DFT results

orthorhombic Sc2Al3N5 (scandium aluminum nitride) [No. 44], neutral missing aluminum atom (v_{Al}) (site 1 of 2), 50-atom cell by HSE06 (remark: doubtful) -> calculated largest eigenvalue gap in the neighborhood of the Fermi level 1.331 eV
orthorhombic perovskite ScVO3, neutral missing vanadium atom (Va_{V}), 40-atom cell by HSE06 -> calculated largest eigenvalue gap in the neighborhood of the Fermi level 1.638 eV, calculated energy gap between occupied and unoccupied states 1.638 eV, net spin magnetic moment per cell 11 μB, largest local magnetic moment (spin contribution) 1.640 μB
tetragonal Ag2InAlTe4 (silver indium aluminum telluride) [No. 82] by HISS -> calculated largest eigenvalue gap in the neighborhood of the Fermi level 1.954 eV, calculated energy gap between occupied and unoccupied states 1.954 eV
monoclinic ZnAs2, manganese at the arsenic position (Mn_{As}) (site 3 of 4), 1 in 16 by PBE0 -> calculated largest eigenvalue gap in the neighborhood of the Fermi level 1.309 eV, calculated energy gap between occupied and unoccupied states 1.309 eV, net spin magnetic moment per cell 4 μB, largest local magnetic moment (spin contribution) 4.220 μB; vs experiment: undoped ZnAs2 (P21/c): band gap = 1.05 eV (a direct gap, at an unstated temperature, from exciton absorption spectra)